DFT results

[DFT (PBEsol)] trigonal Si2GeSn (P3m1): density of states within about 0.2 eV of the Fermi energy = 0.121 states/eV per atom
[DFT (PBEsol)] orthorhombic NiSi2P3 (Imm2): density of states within about 0.2 eV of the Fermi energy = 0.234 states/eV per atom
[DFT (PBE)] monoclinic IrPtSi2 (P2_1/m): density of states within about 0.4 eV of the Fermi energy = 0.170 states/eV per atom
[DFT (PBEsol)] tetragonal Fe2CoPd (P4/mmm): total magnetic moment per atom = 1.9 μB/atom
[rev-vdW-DF2] orthorhombic WMoO6 (Pmn2_1): hole effective mass (harmonic mean over directions) = 1.834 m0
[DFT (PBE)] Hf3ZrCN3 (I4mm), neutral C vacancy, 32-atom cell: average outward breathing displacement of the defect's nearest neighbours = 0.049 angstrom, maximum atomic displacement in the host lattice = 0.055 angstrom
[DFT (PBEsol)] hexagonal Ni2AsBi (P-6m2), (11-20)-oriented surface, slab thickness = 7.6 Å: density of states within about 0.2 eV of the Fermi energy = 0.662 states/eV per atom
[DFT-LDA] GaAlO3 (R-3), (11-20) surface, 9.8 Å film: calculated minimum direct energy gap = 2.281 eV; vs measured: GaAlO3 (alloy, R-3c): band gap 6.45 eV (film, XPS energy-loss onset)
[vdW-DF-cx] BaCuRuAs2 (I-4m2): density of states within about 0.2 eV of the Fermi energy = 0.738 states/eV per atom
[rev-vdW-DF2] trigonal TiMoSeTe3 (P3m1), neutral vacant Ti site, 24-atom supercell, referenced to the pure elements: energy of formation = 3.5 eV
[DFT (PBEsol)] PdSeS (P21/c) (remark: doubtful): lattice parameter c = 7.395 angstrom
[DFT (PBEsol)] CdInAlO4 (R3m): atomic volume = 12 Å^3/atom